| compound | symmetry | experiment | functional | result |
|---|---|---|---|---|
| IrCoNiSi6 | P3m1 | - | MACE-MPA-0 (machine-learned potential) | C44 46.98 GPa |
| HfO2 | P42/nmc | HfO2 (phase not stated): Poisson's ratio = 0.25 (bulk value) | PET-OMat-S (machine-learned potential) | C44 12.70 GPa; polycrystalline Poisson's ratio ν (Hill average) 0.359 |
| ScY₂BN₄ | I4/mmm | - | PBE | C44 78.57 GPa |
| wurtzite indium nitride | P6₃mc | nanoindentation hardness = 8.8 GPa (295 K, nanoindentation on the basal faces), Debye temperature = 674 K (300 K); InN (P63mc): C44 = 55 GPa (film, grazing-incidence inelastic x-ray scattering) | PET-MAD-S 1.6 (machine-learned potential) | C44 49.04 GPa; polycrystalline Poisson's ratio ν (Hill average) 0.326; empirically estimated Vickers hardness 8.250 GPa; v_L (polycrystal) 5.550 km/s; transverse elastic wave velocity in the polycrystal 2.818 km/s; Debye temperature Θ_D from the average sound velocity 376.8 K |